HSE gives Ag<sub>3</sub>PS<sub>4</sub> in I-42m a computed lowest direct bandgap of 2.524 eV. In the lab, Ag3PS4 (Pmn21) shows a band gap of 2.43 eV (powder, diffuse reflectance).